Computed values

monoclinic HfS<sub>3</sub> (space group P2<sub>1</sub>/m, monoclinic)
functional: SevenNet-l3i5+D3(BJ) (machine-learned potential)
volume per atom: 19.8 Å³ per atom

bcc Fe (space group Im-3m), -1.5% biaxial strain in the (001) plane
functional: PBE
volume per atom: 11.2 Å³ per atom
measured: unstrained Fe (Im-3m): volume 11.76 Å³/atom (298 K, diffraction)

monoclinic Zr<sub>6</sub>AlSb (space group C2/m, monoclinic), (001) in-plane biaxial strain of +1%
functional: SevenNet-l3i5 (machine-learned potential)
volume per atom: 22.1 Å³ per atom

monoclinic Ge<sub>2</sub>Sb<sub>2</sub>Se<sub>2</sub>Te<sub>3</sub> (space group Cm, monoclinic), (001) in-plane biaxial strain of +4.5%
functional: LDA
volume per atom: 30.6 Å³ per atom

orthorhombic MgZn<sub>3</sub>O<sub>4</sub> (space group Amm2, orthorhombic), under uniaxial strain of +2% in the [100] direction
functional: PET-OMAD-S (machine-learned potential)
volume per atom: 12.4 Å³ per atom

Zr2SnPtS8 (space group C2/m), +1.2% biaxial strain in the (100) plane
functional: PBE
volume per atom: 23.5 Å³ per atom

monoclinic Pt<sub>2</sub>Ni<sub>2</sub>GeSi<sub>3</sub> (space group Pm, monoclinic), under uniaxial strain of +0.5% in the [010] direction
functional: PET-OMat-S (machine-learned potential)
volume per atom: 14.1 Å³ per atom

Mn4AuZn3 (space group P4/mmm), -1% uniaxial strain along [100]
functional: PBE
volume per atom: 14.5 Å³ per atom

cubic CsRbNaScF<sub>6</sub> (space group F-43m, cubic)
functional: rev-vdW-DF2
volume per atom: 16.9 Å³ per atom

trigonal MgZnO<sub>2</sub> (space group P3m1, trigonal), (0001) in-plane biaxial strain of +0.5%
functional: SevenNet-l3i5 (machine-learned potential)
volume per atom: 12.4 Å³ per atom

rhombohedral AgSn (space group R-3m, rhombohedral)
functional: PBE
volume per atom: 22.9 Å³ per atom

orthorhombic Hf<sub>2</sub>ZrTiO<sub>8</sub> (space group Cmmm, orthorhombic), (010) in-plane biaxial strain of -2.4%
functional: PBEsol
volume per atom: 11.5 Å³ per atom

hexagonal TaTiN<sub>2</sub> (space group P-6m2, hexagonal)
functional: MACE-MPA-0 (machine-learned potential)
volume per atom: 10.4 Å³ per atom

tetragonal Hf<sub>2</sub>VRh (space group P4/mmm, tetragonal), P4/mmm ordering, 67% unlike pairs
functional: PBEsol
volume per atom: 17.0 Å³ per atom

orthorhombic Sr<sub>3</sub>Ca<sub>3</sub>Au<sub>2</sub>Hg<sub>2</sub> (space group Amm2, orthorhombic), (001) in-plane biaxial strain of -1%
functional: PET-OMAD-S (machine-learned potential)
volume per atom: 30.1 Å³ per atom

orthorhombic AlB<sub>7</sub>As<sub>8</sub> (space group Pmm2, orthorhombic)
functional: PET-MAD-S 1.6+D3(BJ) (machine-learned potential)
volume per atom: 19.0 Å³ per atom

orthorhombic SrLuCuS<sub>3</sub> (space group Cmcm, orthorhombic)
functional: MACE-MPA-0 (machine-learned potential)
volume per atom: 21.1 Å³ per atom
measured: volume 21.15 Å³/atom (298 K, diffraction)

Cu2TlS2 (space group I4/mmm)
functional: PBEsol
volume per atom: 18.3 Å³ per atom
measured: volume 19.09 Å³/atom (diffraction)

GeSi2O6 (space group C222), +2.4% biaxial strain in the (100) plane
functional: MACE-MPA-0 (machine-learned potential)
volume per atom: 15.2 Å³ per atom

cubic Mo (space group Im-3m, cubic), 5 GPa
functional: PET-MAD-S 1.6 (machine-learned potential)
volume per atom: 15.4 Å³ per atom
measured: Mo (Im-3m) at ambient pressure: volume 15.59 Å³/atom (diffraction)

HfGa2-type TiAl<sub>2</sub>, 4 GPa
functional: MACE-MPA-0 (machine-learned potential)
volume per atom: 15.3 Å³ per atom
measured: TiAl2 (Cmmm) at ambient pressure: volume 16.09 Å³/atom (diffraction)

SrAgSF (space group P4/nmm)
functional: r²SCAN
volume per atom: 18.9 Å³ per atom

cubic Ta<sub>3</sub>Nb (space group Fm-3m, cubic)
functional: r²SCAN
volume per atom: 18.1 Å³ per atom

tetragonal SbScO<sub>3</sub> (space group P4mm, tetragonal)
functional: rev-vdW-DF2
volume per atom: 14.0 Å³ per atom

wurtzite SiC, 10 GPa
functional: non-SCC DFTB (tight binding)
volume per atom: 10.1 Å³ per atom
measured: SiC (P63mc) at ambient pressure: volume 10.34 Å³/atom (diffraction)

monoclinic Si<sub>4</sub>GeSn<sub>3</sub> (space group Cm, monoclinic), (001) in-plane biaxial strain of -4.5%
functional: SevenNet-0 (machine-learned potential)
remark: doubtful: it relaxed to a cell whose proportions differ from the given one's by over 8%
volume per atom: 24.7 Å³ per atom

monoclinic In<sub>2</sub>Al<sub>2</sub>P<sub>3</sub>Sb (space group Pm, monoclinic)
functional: r²SCAN+rVV10
volume per atom: 24.9 Å³ per atom

Ga3AlAs3Sb (space group Cm)
functional: r²SCAN
volume per atom: 24.3 Å³ per atom

rhombohedral Al<sub>2</sub>InGaO<sub>6</sub> (space group R3, rhombohedral), 6 GPa
functional: PBEsol
volume per atom: 9.6 Å³ per atom

fluorite-type PtSn2 (space group Fm-3m)
functional: PBEsol
volume per atom: 22.4 Å³ per atom
measured: volume 22.25 Å³/atom (diffraction)

alpha-CaH<sub>2</sub>
functional: PW91
volume per atom: 11.8 Å³ per atom
measured: volume 11.98 Å³/atom (diffraction)

orthorhombic HoFeO<sub>3</sub> (space group Pnma, orthorhombic)
functional: PBE+U
volume per atom: 11.4 Å³ per atom
measured: volume 11.22 Å³/atom (diffraction)